First-principles data

Formula	Symmetry	System	Theory	Result	measured
cubic yttrium phosphide YP	Fm-3m	-	PBEsol	volume 22.0 Å³/atom	volume 22.57 Å³/atom (diffraction)
monoclinic Mg2GeSiN4	Pc	ε_[010] = -0.75%, uniaxial	PBE	longest distance from Mg to its first shell of neighbours 2.125 Å; mean transverse strain 0.197 %	-
cubic In-Ag compound InAg3	Fm-3m	-	LDA	density of states within about 0.2 eV of the Fermi level 0.261 states/eV per atom	-
ZrO2	P42/nmc	+2% uniaxial strain along [110]	PBEsol	volume 11.2 Å³/atom	unstrained ZrO2 (P42/nmc): volume 11.16 Å³/atom (diffraction)
orthorhombic Ni-Cu-In compound Ni2CuIn3	Cmmm	cell parameters taken from Ni2AuIn3	r²SCAN	density of states within about 0.2 eV of the Fermi level 0.484 states/eV per atom	-
hexagonal Co-Cu-Sn compound CoCuSn2	P-6m2	-	PBE	density of states within about 0.2 eV of the Fermi level 0.773 states/eV per atom	-
hcp Re	P63/mmc	+1% isotropic strain within the (11-20) plane	PET-OMat-S (machine-learned potential)	volume 15.2 Å³/atom	unstrained Re (P63/mmc): volume 14.71 Å³/atom (diffraction)
Ta2O5	Pmm2	+1% uniaxial strain along [001]	HSE06@PBE	calculated band gap 3.88 eV	unstrained Ta2O5 (phase not stated): band gap 3.9 eV
4H-SiC	P63mc	(0001)-plane biaxial strain: +2.25%, cell clamped out of plane	GW (G₀W₀@PBEsol)	calculated smallest direct gap 4.290 eV	unstrained SiC (3C, F-43m): smallest direct gap 6.0 eV (298 K)
monoclinic zirconium tantalum molybdenum silicide ZrTaMoSi6	P2	-	r²SCAN	density 6.733 g/cm³; mean distance to the nearest neighbour 2.561 Å; lattice constant a 4.781 Å; lattice constant b 6.593 Å; lattice constant c 4.813 Å; β of the conventional cell 119.3 °	-
monoclinic lithium scandium vanadium sulfide LiScVS4	P2/m	-	SevenNet-l3i5 (machine-learned potential)	volume 19.1 Å³/atom	-
monoclinic Co3RuSiGe	Pm	-	PBE	energy of formation -0.24 eV/atom	-
wurtzite GaAs	-	-	PBE	shear modulus (Hill average) 38.85 GPa; Young's modulus (Hill average) 96.25 GPa; elastic constant C11 118.8 GPa; elastic constant C12 39.72 GPa; elastic constant C13 24.84 GPa; elastic constant C33 136.1 GPa	GaAs (F-43m): Young's modulus 117 GPa; GaAs (phase not stated): shear modulus 46.6 GPa (isotropic average)
GaAlN2	P3m1	+2.4% biaxial strain in the (0001) plane, other dimensions held	LDA	hole mass (harmonic mean over directions) 0.557 m_e; energy relative to the unstrained cell 18.58 meV/atom; mean in-plane stress, positive in tension 10.99 GPa	-
tetragonal Fe-Mn compound Fe2Mn	I4/mmm	ε_[110] = -4.5%, uniaxial	LAK	net moment 3.14 μB/atom	-
tetragonal hafnium tungsten selenide HfWSe5	I4mm	P = 3 GPa	PET-OMat-S (machine-learned potential)	volume 37.5 Å³/atom	-